| Compound | Space group | Case | Method | Remark | Result | observed |
|---|---|---|---|---|---|---|
| PbSn2O3 | P21/m | - | PBEsol | - | mean atomic volume 18.2 Å³ per atom | - |
| wurtzite indium arsenide | - | - | LDA | - | mean atomic volume 27.2 Å³ per atom | InAs (F-43m): volume 27.79 Å³/atom (diffraction) |
| Ge2HfSiO6 | I4mm | under an applied pressure of 6 GPa | PBEsol | - | mean atomic volume 10.9 Å³ per atom | - |
| WMoSe4 | P-6m2 | +1.2% biaxial strain in the (0001) plane | GFN1-xTB (tight binding) | - | mean atomic volume 19.8 Å³ per atom | - |
| YAlO3 (yttrium orthoaluminate) | Imma | - | PBE | - | mean atomic volume 10.4 Å³ per atom | YAlO3 (P63/mmc): volume 12.34 Å³/atom (diffraction) |
| LaRu3Sn2 | P6/mmm | - | PET-OMat-S (machine-learned potential) | - | mean atomic volume 20.3 Å³ per atom | - |
| Bi4PO4I | C2/m | - | SevenNet-0 (machine-learned potential) | without LO-TO splitting | top zone-centre optical mode 417 cm⁻¹ | - |
| CsTiCl3 | P63/mmc | -1.5% biaxial strain in the (0001) plane, other dimensions held | vdW-DF-cx | doubtful: the k-mesh, or the interpolation on it, may be too coarse | net magnetization 0.23 μB per atom | - |
| bcc iron | - | - | rSCAN | - | density of states N(E) averaged over approximately E_F ± 0.2 eV 0.760 states/eV per atom; mean carrier speed at the Fermi energy 4.410 10⁵ m/s; spin polarization around the Fermi energy -68.07 %; Hill-averaged shear modulus G_H 61.93 GPa; aggregate Young's modulus Y (VRH) 167.3 GPa; c11 229.4 GPa | shear modulus 82 GPa (α bcc), Young's modulus 197 GPa (refined iron), C11 231.4 GPa (bcc, single crystal, 298 K) |
| LiBS2 (lithium metathioborate) | R3m | under an applied pressure of 4 GPa | AM05 | - | mean atomic volume 14.2 Å³ per atom | - |
| B2 thallium chloride | - | - | GW (G0W0@PBE) | - | calculated VBM–CBM gap 3.21 eV | band gap 3.25 eV (CsCl structure, 4.2 K, indirect, X6+ to R6-) |
| PbSnSSe | Pmm2 | - | r²SCAN | without LO-TO splitting | top zone-centre optical mode 176 cm⁻¹ | - |